[MACE-MPA-0+D3(BJ) (machine-learned potential)] InGaO₃ [R3c]: VRH shear modulus G = 74.80 GPa, Young's modulus E in the Hill approximation = 195.8 GPa, elastic stiffness c11 = 308.6 GPa, elastic stiffness c12 = 151.4 GPa, elastic stiffness c13 = 103.0 GPa, elastic stiffness c33 = 235.2 GPa
[DFT-PBE] ordered Sc₀.₅In₀.₅N(112̄0) slab [R3̄m], 9.8 Å slab: valence band maximum below the vacuum level = 4.20 eV
[PBE+D3(BJ)] BiSbI₆ [P312]: elastic stiffness c13 = 4.67 GPa, elastic stiffness c33 = 17.05 GPa, elastic stiffness c44 = 4.23 GPa
[BLYP] HfTa₂NbC₄ [C2/m], neutral C-site vacancy (next to 1 Hf, 2 Nb and 3 Ta), 32 atoms per supercell: electronic DOS in a window of about ±0.4 eV centered on the Fermi energy = 0.321 states/eV per atom
[DFT-PBEsol] calcium diazenide (CaN₂) [I4/mmm], (100) facet, 7.1 Å slab: surface energy γ = 0.65 J/m2
[MACE-MPA-0 (machine-learned potential)] HfSi₂N₄ [P2₁/m]: formation energy from the elements = -1.18 eV per atom
[DFT-PBE] HfTa₃O₈ [I4/mmm] (remark: doubtful): electronic DOS in a window of about ±0.4 eV centered on the Fermi energy = 0.822 states/eV per atom
[DFT-PBEsol] LiAg₂Cu₂Cl₅ [Cm]: ρ_calc = 4.182 g/cc, ⟨dNN⟩ = 2.353 angstrom, unit cell dimension a = 13.22 angstrom, b = 4.008 angstrom, unit-cell parameter c = 9.120 angstrom, β (conventional cell) = 120.0 °
[PBE+D3(BJ)] MnBi2Te4 [R-3m], sheet, 2 layers: valence band maximum below the vacuum level = 4.56 eV
[DFT-r2SCAN] HfMoN₂(112̄0) slab [P6̄m2], 3.6 Å slab: electronic DOS in a window of about ±0.2 eV centered on the Fermi energy = 0.554 states/eV per atom
[HSE06@PBE] orthorhombic magnesium germanium nitride(100) slab, 8.3 Å slab: calculated min. direct gap = 2.490 eV [measured: MgGeN2 (Pna21): band gap = 4.28 eV (film, optical transmittance)]
[DFT-PBEsol] HfTaNbC3 [Imm2], (010) surface, 6.7 Å film: electronic DOS in a window of about ±0.2 eV centered on the Fermi energy = 0.225 states/eV per atom
[DFT (LDA)] KO₄I(001) slab [I4₁/a], 6.5 Å slab: valence band maximum below the vacuum level = 7.84 eV
[DFT-PBE] ordered CuIn₀.₅Al₀.₅O₂(010) slab [C2/m], 4.6 Å slab: conduction band minimum below the vacuum level = 4.34 eV
[DFT-PBEsol] NaCl-type strontium oxide(110) slab, 3.6 Å slab: ⟨dNN⟩ = 2.290 angstrom, film thickness (nucleus to nucleus) = 1.599 angstrom, minimum interatomic distance = 2.290 angstrom
[DFT-PBEsol] monoclinic hafnia, neutral O-site vacancy (4-fold site), supercell of 24 atoms, under hafnium-rich conditions (remark: doubtful: it includes the strain energy of another functional's geometry): formation energy = 1.13 eV